Simulation summary

Crystal	Space group	Functional	Result	measured
Lu3ZrRh4	Im-3m	PBE	modulus of elasticity in shear 32 GPa; modulus of elasticity in tension 90 GPa	-
BaGe₆	Im3̄m, no. 229	r²SCAN	average volume per atom 25 Å^3/atom	BaGe6 (Cmcm): volume 22.73 Å³/atom (293 K, diffraction)
Ba₂GdMoO₆	C2/m, no. 12	a test of r2SCAN+U's magnetic order (no splitting calculated)	HSE06 mean altermagnetic band splitting 0.000 eV	-
RbHgF₂	I4/mmm, no. 139	HSE06	calculated bandgap 1.4 eV	-